First-principles data

[r2SCAN] ScZr2Al (P4/mmm) (remark: doubtful): Fermi velocity averaged over the Fermi surface = 2.458 10⁵ m/s
[SevenNet-0 (machine-learned potential)] AgAu3Zn4Zr4 (Imm2, #44): S-wave velocity of the polycrystalline material = 1.490 km s⁻¹, Debye characteristic temperature from elastic data = 190.4 K
[PET-OMAD-S (machine-learned potential)] Al2GaInZn (I4mm, #107): lowest q = 0 optical phonon frequency ν_opt (minus sign if imaginary) = 67.79 cm^-1
[MACE-MPA-0 (machine-learned potential)] Ba4GeS4Se4Si (Pm, #6): cell volume per atom = 30.5 Å³/atom
[PBEsol] PbGe9 (Cm): bulk modulus B = 60 GPa
[TASK] CdMgSSe (P-4m2, #115): CBM effective mass = 0.25 mₑ
[r2SCAN] CaF2-type FeSi2, -0.5% isotropic strain within the (111) plane: electronic density of states near the Fermi level (within about 0.2 eV) = 0.837 states/eV per atom, Fermi velocity averaged over the Fermi surface = 4.278 10⁵ m/s, strain-induced change in total energy = 0.417 meV per atom, average in-plane normal stress (+ tensile, − compressive) = -1.034 GPa
[WC] Ga2Pt2Zn (P-3m1, #164): lowest q = 0 optical phonon frequency ν_opt (minus sign if imaginary) = 84.77 cm^-1
[PBEsol] Rb2Li2MgZnSe4 (C222) (remark: doubtful): directional harmonic mean hole mass ⟨1/mh*⟩⁻¹ = 1.064 mₑ
[PBEsol] CdZr2 (I4/mmm, #139): formation energy = -0.15 eV per atom
[r2SCAN+SOC] GeLu2MgO6 (R3, #146), +2.4% isotropic strain within the (0001) plane: calculated bandgap = 4.50 eV
[PBEsol] MgLa2ZrO (P4/mmm): electronic density of states near the Fermi level (within about 0.4 eV) = 0.897 states/eV per atom, maximum zone-centre phonon frequency ω_max of the modelled cell = 499.2 cm^-1
[r2SCAN+D3(BJ)] ZrTe2 (R-3m), +2.4% uniaxial strain along [11-20], other dimensions held: lowest q = 0 optical phonon frequency ν_opt (minus sign if imaginary) = 101.7 cm^-1
[HSE06+D3(BJ)] rhombohedral InSe, -1.2% isotropic strain within the (0001) plane: calculated Eg (direct) = 1.403 eV [measured: unstrained InSe (rhombohedral, R3m): smallest direct gap 1.35 eV]
[LDA] PdRu3Y4 (P4/mmm, #123): cell volume per atom = 18.7 Å³/atom
[PET-OMat-S (machine-learned potential)] CdPb2SnTe4 (R-3m, #166) (remark: without LO-TO splitting): highest phonon wavenumber at q = 0 (without LO–TO splitting) = 122 cm^-1
[r2SCAN] La2Co3Ge (R-3m) (remark: without LO-TO splitting): highest phonon wavenumber at q = 0 (without LO–TO splitting) = 248 cm^-1
[PBEsol] In2Al3As5 (I-4m2): cell volume per atom = 24.8 Å³/atom
[EAM (force field)] MoPt3 (Pmmn, #59): lowest q = 0 optical phonon frequency ν_opt (minus sign if imaginary) = 52.01 cm^-1
[DD-RSH-CAM] Cd3SnTe4 (I-42m, #121): calculated Eg (direct) = 2.144 eV
[PBEsol] In2Al4P3Sb3 (P3m1): C44 = 25.22 GPa, isotropic Poisson ratio (VRH) = 0.291, theoretical Vickers hardness (Hv, empirical model) = 4.292 GPa, aggregate compressional wave velocity VP = 4.790 km s⁻¹, S-wave velocity of the polycrystalline material = 2.602 km s⁻¹, Debye characteristic temperature from elastic data = 290.9 K
[HSE06] rutile O2Sn, -3.6% biaxial strain parallel to (100), zero out-of-plane strain (remark: without LO-TO splitting): highest phonon wavenumber at q = 0 (without LO–TO splitting) = 854 cm^-1 [measured: unstrained O2Sn (rutile (cassiterite), P42/mnm): highest zone-centre phonon 773 cm⁻¹ (Raman)]
[PET-OMAD-S (machine-learned potential)] InScSe2 (R-3m, #166): C44 = 27.89 GPa, isotropic Poisson ratio (VRH) = 0.262, aggregate compressional wave velocity VP = 3.785 km s⁻¹, S-wave velocity of the polycrystalline material = 2.148 km s⁻¹, Debye characteristic temperature from elastic data = 245.7 K
[r2SCAN] As2Mg2Zn (P3m1, #156), -2.25% biaxial strain parallel to (0001), zero out-of-plane strain: strain-induced change in total energy = 11.75 meV per atom, average in-plane normal stress (+ tensile, − compressive) = -4.348 GPa
[HISS] Pb5Se7 (C2/m, #12), fixed Sn5Se7 cell (remark: doubtful): calculated bandgap = 0.23 eV
[optB88-vdW] F6Li2MoNa (R-3, #148), uniaxially strained by +3% along [0001], zero transverse strain: calculated bandgap = 1.92 eV
[PBEsol] RePd2 (Cmcm), on the lattice of ReNi2: lowest q = 0 optical phonon frequency ν_opt (minus sign if imaginary) = 159.5 cm^-1
[PBEsol] AlGaIn2S4 (C2, #5): cell volume per atom = 23.3 Å³/atom
[PBEsol] CaCuIrLa (Amm2, #38): cell volume per atom = 22.7 Å³/atom
[PET-MAD-S 1.6 (machine-learned potential)] Al3N2P (I-4m2, #119): lowest q = 0 optical phonon frequency ν_opt (minus sign if imaginary) = 198.8 cm^-1
[PBEsol] NbRuIrMo (Pmmm), on the lattice of NbRuIrCo: electronic density of states near the Fermi level (within about 0.2 eV) = 0.906 states/eV per atom, Fermi velocity averaged over the Fermi surface = 6.006 10⁵ m/s, direction-averaged ωp = 8.938 eV, direction-averaged ρλ = 4.377 10⁻¹⁶ Ω m²
[GW (G₀W₀@PBEsol)] CsHg2Li2RbSe4 (Cmm2, #35): calculated bandgap = 3.17 eV